DFT results

According to HSE06, Cs$_2$MoF$_5$ (P4/mmm) (biaxial ε$_∥$ = -1.5%, (001) plane) (remark: not the ground state) has a calculated E$_{gap}$ of 3.33 eV.
According to r2SCAN, SrCuBi (I4$_1$md) has a lattice constant a of 4.594 Å, a unit cell dimension c of 15.94 Å, a density ρ of 7.111 g/cm^3 and an average distance from each atom to its closest neighbor of 2.937 Å.
According to vdW-DF3-opt1, Zr$_3$SiSe (Cmcm) has an atomic volume of 20.4 Å³/atom.
At the r2SCAN+rVV10+SOC level, TaNbP2 (Pmm2) (-1.5% biaxial strain in the (010) plane) shows a DOS within ~0.2 eV of E$_F$ of 0.090 states/eV per atom, a strain energy of 7.878 meV atom⁻¹ and a ⟨σ$_∥$⟩ (tension positive) of -5.406 GPa.
According to r2SCAN, Rh7Pt (Fm-3m) has an electron-phonon coupling constant λ of 0.424 and a 300 K electron mean free path of 6.320 nm.
According to r2SCAN+SOC, Rb$_2$MgCdF$_6$ (Fm-3m) has a ΔH$_f$ of -3.14 eV atom⁻¹.
At the PBEsol level, MoAu (Pmmn) shows a DOS within ~0.2 eV of E$_F$ of 0.649 states/eV per atom, a mean Fermi speed of 4.280 10⁵ m/s, an intraband plasma frequency ω$_p$ (isotropic average) of 5.136 eV, an in-plane Drude plasma frequency of 5.486 eV, an ω$_p$ ∥ c of 4.353 eV and a direction-averaged ρλ of 10.02 10⁻¹⁶ Ω m².
According to LDA, Cd$_4$ZnGa (P4/mmm) has a calculated E$_{gap}$ of 0.00 eV.
In the lab, PdGe (Pnma) shows a resistivity of 13 μΩ cm (grown by annealing Pd film on undoped Ge(001)). According to PBEsol, PdGe (P4/nmm) has a phonon-limited basal-plane resistivity at 300 K of 12.39 μΩ-cm, a phonon-limited electrical resistivity ρ$_c$ at 300 K of 6.868 μΩ-cm, an electron-phonon coupling constant λ of 0.244 and a 300 K electron mean free path of 18.11 nm.
At the PET-OMAD-S (machine-learned potential) level, Al4N3P (P-43m) shows an incompressibility of 158 GPa.
At the HSE06 level, ordered CdSe$_{0.25}$S$_{0.75}$ (P-43m) shows a calculated E$_{gap}$ of 1.92 eV.
At the PET-MAD-S 1.6 (machine-learned potential) level, Mg5S3SeTe (Imm2) shows a ΔH$_f$ of -1.49 eV atom⁻¹.
According to LDA, VZn$_5$ (P2/m) (lattice fixed to that of ZrZn$_5$) has a calculated E$_{gap}$ of 0.00 eV.
At the LDA level, Na$_3$HF$_2$ (Immm) (uniaxial strain ε = -1.6% along [001]) shows an atomic volume of 11.8 Å³/atom.
According to PET-OMat-S (machine-learned potential), Ca$_3$CoC$_4$ (C2/m) (biaxial ε$_∥$ = -0.5%, (100) plane) (remark: doubtful: it relaxed to a cell whose proportions differ from the given one's by over 8%) has a softest optical mode frequency at q = 0 (negative if unstable) of 100.4 cm-1.
When Ba2IrO4 (I4/mmm) is measured, the band gap is 0.11 eV (film, 295 K, optical absorption edge). According to r2SCAN, Ba2IrO4 (I4/mmm) (-1% uniaxial strain along [110]) has a calculated E$_{gap}$ of 0.00 eV.